Calculated properties

cubic Mn3Ge (space group #223) by PBEsol+SOC → DOS near EF (about ±0.2 eV) 1.497 states/eV per atom, maximum spin magnetic moment on a single atom 0.684 μB, maximum absolute site-resolved orbital moment m_orb 0.011 μB [experiment: Mn3Ge (hexagonal, P63/mmc): ordered moment = 2 μB (for Mn, neutron diffraction)]
hexagonal ZnCoLa (space group #189), constrained to the LaIrZn lattice by GGA-PBEsol → DOS near EF (about ±0.2 eV) 0.746 states/eV per atom
trigonal Ni2Cu2LiLa (space group #164) by TPSS → DOS near EF (about ±0.2 eV) 0.535 states/eV per atom
monoclinic In3Pt7 (space group #12), under 2.5 GPa pressure by r²SCAN → DOS near EF (about ±0.2 eV) 0.513 states/eV per atom
orthorhombic BiTiZr2 (space group #63) by GGA-PBEsol → DOS near EF (about ±0.2 eV) 1.101 states/eV per atom
Pd5Cu3 (space group I4mm), on the lattice of Ag5Cu3 by r²SCAN → DOS near EF (about ±0.2 eV) 0.983 states/eV per atom, arithmetic mean of the Voigt and Reuss shear moduli 34.05 GPa, aggregate Young's modulus Y (VRH) 91.51 GPa, C11 126.0 GPa, C12 77.93 GPa, C13 88.35 GPa
tetragonal MnPdRhFe (space group #119) by LDA (VWN) → DOS near EF (about ±0.2 eV) 0.863 states/eV per atom, mean magnitude of the group velocity on the Fermi surface 2.793 10⁵ m/s, maximum spin magnetic moment on a single atom 3.120 μB
trigonal Al3CuSc2 (space group #156) by r2SCAN+D3(BJ)-ATM → DOS near EF (about ±0.2 eV) 0.541 states/eV per atom
tetragonal Ni3Co2 (space group #139), constrained to the Rh2Ni3 lattice by WC → DOS near EF (about ±0.2 eV) 1.330 states/eV per atom, DOS spin polarization near EF -76.25 %, maximum spin magnetic moment on a single atom 1.875 μB
tetragonal Cr5Mo3 (space group #123) by r²SCAN → DOS near EF (about ±0.2 eV) 0.601 states/eV per atom
rhombohedral ZnPd2RuSc4 (space group #166) by DFT-LDA → DOS near EF (about ±0.2 eV) 0.586 states/eV per atom
rhombohedral CoMo2W (space group #166) by GGA-PBEsol → DOS near EF (about ±0.2 eV) 0.996 states/eV per atom, mean magnitude of the group velocity on the Fermi surface 4.101 10⁵ m/s, DOS spin polarization near EF -11.55 %, maximum spin magnetic moment on a single atom 0.881 μB
fct PtFe, shear strain of +3% between the [110] and [001] directions by r²SCAN → DOS near EF (about ±0.2 eV) 0.617 states/eV per atom, mean magnitude of the group velocity on the Fermi surface 5.316 10⁵ m/s, DOS spin polarization near EF -55.00 %, maximum spin magnetic moment on a single atom 3.243 μB, energy relative to the unstrained structure 3.691 meV/atom, shearing stress 2.971 GPa [experiment: PtFe (P4/mmm): ordered moment = 2.8 μB (for Fe, by neutron diffraction, on a bulk sample)]
hexagonal AuMgP (space group #194), under 12 GPa pressure by DFT-LDA → DOS near EF (about ±0.2 eV) 0.205 states/eV per atom
HfZr2Rh3 (space group Immm), -1.5% biaxial strain in the (001) plane, other dimensions held by r²SCAN → DOS near EF (about ±0.2 eV) 0.377 states/eV per atom, energy relative to the unstrained structure 11.40 meV/atom, half-trace of the in-plane stress tensor (compression negative) -6.835 GPa
hexagonal Ti6Ge2Pt (space group #189), constrained to the Ti6Ge2Si lattice by r2SCAN-L → DOS near EF (about ±0.2 eV) 1.286 states/eV per atom
tetragonal Ag2Pd5Te (space group #107), uniaxially strained by +2.4% along [001] by mBEEF → DOS near EF (about ±0.2 eV) 0.457 states/eV per atom
3R-NbS2 (space group R3m) by r²SCAN → DOS near EF (about ±0.2 eV) 0.922 states/eV per atom, mean magnitude of the group velocity on the Fermi surface 2.187 10⁵ m/s
rhombohedral TiNbS2Se2 (space group #160), under 3 GPa pressure by rev-vdW-DF2 → DOS near EF (about ±0.2 eV) 0.686 states/eV per atom
monoclinic RhNiCo2W2 (space group #5), +1.6% (001) biaxial strain by SG4 → DOS near EF (about ±0.2 eV) 1.068 states/eV per atom
rhombohedral Si2C3 (space group #160), under 2 GPa pressure by WC → DOS near EF (about ±0.2 eV) 0.109 states/eV per atom
trigonal Ir2PbS6 (space group #162) by r²SCAN → DOS near EF (about ±0.2 eV) 1.002 states/eV per atom
ZnGa2HfO6 (space group P-6m2) by r2SCAN+D3(BJ) → DOS near EF (about ±0.2 eV) 0.103 states/eV per atom
hexagonal ZrGe2 (space group #180) by DFT-LDA → DOS near EF (about ±0.2 eV) 0.435 states/eV per atom